crystal	space group	system	functional	remark	result	measured
Co1 Fe1 O4	No. 44	-	MACE-MPA-0 (machine-learned potential)	-	volume per atom 10 Å³ per atom	-
Ta5 Zr2	No. 139	-	MACE-MPA-0 (machine-learned potential)	-	compression modulus 137 GPa	-
Ga1 O4 V1	No. 65	same cell size and shape as GaTaO4	hybrid DFT (HSE06)	-	θ_D from elastic constants 602.9 K	-
Ni4 Pd5	No. 71	ferromagnetic order	DFT-PBEsol	-	net magnetization 0.5 μB/atom	-
Al4 As3 Ga1 N2	No. 119	-	MACE-MPA-0 (machine-learned potential)	doubtful: it relaxed to a cell whose proportions differ from the given one's by over 8%	isotropic shear modulus μ (Hill approximation) 35.34 GPa; Young's modulus E in the Hill approximation 94.31 GPa; stiffness matrix element C11 126.0 GPa; stiffness matrix element C12 68.19 GPa; stiffness matrix element C13 82.71 GPa; stiffness matrix element C33 141.5 GPa	-
Ag3 Ga1 Sr1	No. 107	-	MACE-MPA-0 (machine-learned potential)	doubtful: it relaxed to a cell whose proportions differ from the given one's by over 8%	lowest zone-center optical phonon frequency (negative if imaginary) 39.64 cm^-1	-
Ca1 Li1	No. 221	-	WC+SOC	-	density of states within about 0.2 eV of the Fermi energy 0.928 states/eV per atom; average Fermi velocity 5.418 10⁵ m/s	-
delafossite ScCuO2	No. 166	-	hybrid DFT (HSE06)	-	volume per atom 13 Å³ per atom	volume 12.75 Å³/atom (diffraction)
C18H10Se4	No. 2	-	HSE06+D3(BJ)	-	volume per atom 12 Å³ per atom	-
ordered Mg0.8Zn0.2S	No. 160	uniaxial strain ∥ [11-20]: +1.5%	DFT-PBEsol	-	theoretical VBM–CBM gap 2.6 eV	-
As2 Ba1 O8 V1	No. 12	under 15 GPa	hybrid DFT (HSE06)	-	net magnetization 0.1 μB/atom	-
Pb2SnHgTe4	P2/m	-	MS2	doubtful: it includes the strain energy of another functional's geometry	formation energy -0.2 eV per atom	-
Hg1 Pb3 Te4	No. 123	-	GFN1-xTB (tight binding)	without LO-TO splitting	highest optical phonon frequency at Γ 161 cm^-1	-
ilmenite-type LiNbO3	No. 148	-	mBEEF	-	reciprocal of the direction-averaged inverse hole effective mass 1.835 m_0	-
Pb6 Se5	No. 12	-	MACE-MPA-0 (machine-learned potential)	-	compression modulus 28 GPa	-
Pb1 Ru2 S6	No. 162	-	SevenNet-l3i5 (machine-learned potential)	-	volume per atom 19 Å³ per atom	-
CsIn3	I-4m2	-0.5% uniaxial strain along [001]	DFT (LDA)	-	density of states within about 0.4 eV of the Fermi energy 0.181 states/eV per atom	-
Ca1 Fe1 Ni1 Si2	No. 119	under biaxial strain of -2% in the (001) plane	MACE-MPA-0 (machine-learned potential)	-	volume per atom 15 Å³ per atom	-
S6 Sn2 V1	No. 12	-	DFT (LDA)	-	density of states within about 0.2 eV of the Fermi energy 0.486 states/eV per atom; spin polarization near the Fermi level 74.75 %; largest on-site spin moment 0.910 μ_B	-
Y2Fe17	R-3m	-	BEEF-vdW	-	net magnetization 1.8 μB/atom	saturation moment per atom 1.79 μB (Th2Zn17 type)
S1 Se2 Te1 V1 W1	No. 156	same cell size and shape as WMoSSe2Te	r2SCAN+rVV10	-	theoretical VBM–CBM gap 0.0 eV	-
Fe3 Ni5	No. 166	-	DFT-PBEsol	-	net magnetization 1.3 μB/atom	-
K2LiSb	Cmcm	-	WC	-	effective mass of electrons 0.15 m_0	-
ordered Cd0.75Mg0.25S0.5Te0.5	No. 25	-	DFT-PBEsol	doubtful	orientationally averaged electronic relative permittivity ε_r,∞ 7.246; long-wavelength index of refraction (isotropic average) 2.692	-